DFT (r2SCAN) gives neutral Vac(N) (site 2 of 3) in In₄N₃As [P3m1] (pure-element reservoirs, 32-atom supercell) a formation energy E_f of 1.75 eV.

DFT (r2SCAN) predicts that K2CoV2O7 [P-421m] has a lattice constant a of 8.420 Å and a unit cell dimension c of 5.575 Å. When K2CoV2O7 (P-421m) is measured, a = 8.457, c = 5.573 Å (powder X-ray diffraction).